First-principles data

1. orthorhombic Pd$_{3}$Cu$_{3}$Sn$_{2}$ (Pmmm, No. 47), lattice fixed to that of Ni$_{3}$Cu$_{3}$Sn$_{2}$: PET-OMat-S (machine-learned potential) shear modulus (Hill average) 57.96 GPa, Young's modulus (Hill average) 161.6 GPa, Poisson's ratio (Hill average) 0.394, longitudinal speed of sound in a polycrystal 5.383 km/s, transverse speed of sound in a polycrystal 2.251 km/s, elastic Debye temperature 317.9 K
2. trigonal MgPbSnTe$_{3}$ (P3m1, No. 156): HSE06 calculated smallest direct gap 0.927 eV
3. monoclinic ScSbSe$_{3}$ (P2$_{1}$/m, No. 11), +1.6% (001) biaxial strain: HSE06+D3 calculated smallest direct gap 1.540 eV, hole mass (harmonic mean over directions) 0.618 m_e, energy relative to the unstrained cell 3.747 meV/atom, mean in-plane stress, positive in tension 1.420 GPa
4. tetragonal Sr$_{4}$Sb$_{2}$S (I4/mmm, No. 139): vdW-DF2 shear modulus (Hill average) 14.78 GPa, Young's modulus (Hill average) 38.36 GPa, Poisson's ratio (Hill average) 0.297, longitudinal speed of sound in a polycrystal 3.675 km/s, transverse speed of sound in a polycrystal 1.974 km/s
5. NiAs-type palladium antimonide: WC density of states within about 0.2 eV of the Fermi level 0.469 states/eV per atom, mean Fermi velocity 7.606 10⁵ m/s
6. orthorhombic Na$_{3}$NbSe$_{2}$Te$_{2}$ (Fmm2, No. 42): HSE06 formation energy -0.92 eV/atom
7. cubic RuIr$_{3}$ (Pm$\bar{3}$m, No. 221), lattice fixed to that of FeIr$_{3}$: PET-OMat-S (machine-learned potential) bulk modulus 384 GPa [observed: unstrained Ir0.75Ru0.25 (alloy, Fm-3m): bulk modulus 332 GPa (X-ray diffraction in a diamond anvil cell)]
8. SrPtSi3 (I4mm): GGA-PBEsol elastic constant C33 191.4 GPa, elastic constant C44 67.17 GPa, Poisson's ratio (Hill average) 0.273, longitudinal speed of sound in a polycrystal 5.274 km/s, transverse speed of sound in a polycrystal 2.946 km/s, elastic Debye temperature 370.6 K [observed: Debye temperature 343 K (polycrystal, calorimetric, low-temperature heat capacity)]
9. tetragonal Rb$_{2}$SCl$_{4}$Br$_{2}$ (I4/mmm, No. 139): GGA-PBEsol static dielectric constant 9.1
10. tetragonal NiRuAl$_{3}$ (I4mm, No. 107): PET-OMat-S (machine-learned potential) energy relative to the Cmmm order -54.84 meV/atom
11. CaIrO3 (P6322), at 4 GPa: r2SCAN+SOC volume 13.1 Å³/atom [observed: CaIrO3 (Cmcm) at ambient pressure: volume 11.30 Å³/atom (100 K, diffraction)]
12. Ag3Pd2Sn (C2): GGA-PBEsol volume 16.6 Å³/atom